We ran AM05 on half-Heusler titanium cobalt antimonide (2 GPa) (remark: doubtful: the differences between the cells may be largely numerical noise or rounding) and found that its lowest zone-center optical phonon frequency (negative if imaginary) is 246.3 1/cm.

When InBN2 (P-4m2) is calculated with DFT (LDA), the computed band gap is 0.95 eV.

We ran DFT (PBE) on Al4NiCo3 (Im-3m) and found that its net magnetic moment μ is 0.08 μ_B/atom.

We ran DFT (PBEsol) on silver and found that its electron-phonon resistivity at 300 K is 1.6 μΩ cm. Experimentally, Ag (Fm-3m) has a resistivity of 1.61 μΩ cm (fcc, 298 K).

When ordered Si0.5Ge0.5 (P-6m2) is calculated with DFT (PBEsol) (remark: doubtful: the gap is so narrow that the bands may be inverted), the hole eff. mass (directional harmonic avg.) is 0.170 m₀.

We ran DFT (PBEsol) on AlIn2ScN4 (Cmmm) and found that its Hill-averaged shear modulus GH is 117.0 GPa, its Hill Young's modulus EH is 294.4 GPa, its Poisson's ratio from the Hill-averaged bulk and shear moduli is 0.258, its vL (polycrystal) is 7.380 km s⁻¹ and its transverse acoustic velocity vT in polycrystalline form is 4.214 km s⁻¹.

When molybdenum ([110], [001] shear strain component = +1.5%) is calculated with PET-OMAD-S (machine-learned potential), the strain energy per atom is 0.847 meV/atom and the τ is 1.155 GPa.

When perovskite KTO is calculated with SCAN (remark: doubtful), the hole eff. mass (directional harmonic avg.) is 1.485 m₀.

We ran hybrid DFT (HSE06) on carbon (R-3m) and found that its computed band gap is 0.00 eV. As measured, C (diamond, Fd-3m) has a band gap of 5.5 eV (300 K).

We ran revPBE on InCuAg2 (P-6m2) and found that its average DOS within approximately ±0.2 eV of the Fermi level is 0.270 states/eV per atom and its mean Fermi velocity ⟨vF⟩ is 10.55 10⁵ m/s.

We ran GFN1-xTB (tight binding) on TiSe (P-6m2) and found that its average DOS within approximately ±0.2 eV of the Fermi level is 3.741 states/eV per atom and its mean Fermi velocity ⟨vF⟩ is 0.491 10⁵ m/s.

We ran DFT (PBEsol) on TaHfCN (P4/mmm) and found that its volume per atom is 11.2 Å³/atom.

When BGaP2 (P-4m2) is calculated with DFT (PBEsol) (remark: doubtful: the gap is so narrow that the bands may be inverted), the average electron effective mass is 0.25 m₀.

We ran SevenNet-l3i5 (machine-learned potential) on CuAu-ordered GaAlAs2 (P-4m2) (-3.6% uniaxial strain along [001]) and found that its strain energy per atom is 4.851 meV/atom and its stress along the uniaxial loading direction (positive for tension) is -1.726 GPa.

We ran PET-OMAD-S (machine-learned potential) on SnBa (Cmcm) (remark: without LO-TO splitting) and found that its highest-frequency Γ mode without LO–TO splitting is 143 1/cm.

We ran DFT (r2SCAN) on HfNbN2 (P-6m2) and found that its electron-phonon resistivity at 300 K is 34.8 μΩ cm.

We ran DFT (PBEsol) on NiLiBC (P4/nmm) and found that its computed band gap is 0.00 eV.

When TaAl2 (P6/mmm) is calculated with PET-OMAD-S (machine-learned potential) (remark: without LO-TO splitting), the highest-frequency Γ mode without LO–TO splitting is 400 1/cm.

We ran GLLB-SC on BeZn2S3 (P3m1) and found that its average electron effective mass is 0.25 m₀.

We ran PET-OMAD-S (machine-learned potential) on Cd2MgTe3 (I-4m2) and found that its bulk elastic modulus is 38 GPa.

We ran DFT (PBEsol) on AlB2N2P (I-4m2) ([100] axis strained uniaxially by -1.2%) (remark: doubtful) and found that its κL along the c axis at 300 K is 59.67 W m-1 K-1.

We ran DFT (PBE) on Al2AgTi (P3m1) and found that its average DOS within approximately ±0.2 eV of the Fermi level is 0.924 states/eV per atom and its mean Fermi velocity ⟨vF⟩ is 2.369 10⁵ m/s.

When WHfTaC3 (I4mm) is calculated with PET-OMAD-S (machine-learned potential), the bulk elastic modulus is 295 GPa.

We ran DFT (PBE) on WTa2CN2 (P3m1) and found that its volume per atom is 10.8 Å³/atom.

When ordered K1.75Na0.25S (P-43m) is calculated with DFT (PBEsol), the transverse acoustic velocity vT in polycrystalline form is 2.260 km s⁻¹ and the Debye temperature from elastic constants is 237.4 K.

We ran PET-OMAD-S (machine-learned potential) on rock-salt SrO (Fm-3m) and found that its volume per atom is 16.8 Å³/atom. As measured, it has a volume of 17.19 Å³/atom (298 K, diffraction).

We ran DFT (PBEsol) on Be3ZnTe4 (P-43m) and found that its Hill-averaged shear modulus GH is 34.99 GPa, its Hill Young's modulus EH is 87.36 GPa, its frequency of the highest optical mode at Γ in the computed cell is 501.4 1/cm, its mixing enthalpy with respect to F-43m ZnTe and F-43m BeTe is 16.53 meV/atom, its Poisson's ratio from the Hill-averaged bulk and shear moduli is 0.248 and its vL (polycrystal) is 4.432 km s⁻¹.

We ran DFT (PBEsol) on PbSr3F8 (Pm-3m) and found that its average electron effective mass is 1.05 m₀.

When RhAg (P4/mmm) is calculated with DFT (PBEsol), the theoretical density is 11.59 g/cm³, the mean nearest-neighbour distance is 2.690 Å, the average distance d_avg from Rh to the 12 nearest atoms is 2.779 Å and the average distance d_avg from Ag to the 12 nearest atoms is 2.779 Å.

When ordered Sc0.5In0.5N (R3m) is calculated with DFT (LDA), the hole eff. mass (directional harmonic avg.) is 0.919 m₀.

When fcc calcium (1 GPa) is calculated with DFT (PBEsol), the total EPC strength λ is 0.165 and the electronic mean free path at T = 300 K is 14.14 nm.

When AlB2-type yttrium diboride is calculated with PBE+SOC, the average DOS within approximately ±0.2 eV of the Fermi level is 0.327 states/eV per atom and the mean Fermi velocity ⟨vF⟩ is 6.045 10⁵ m/s.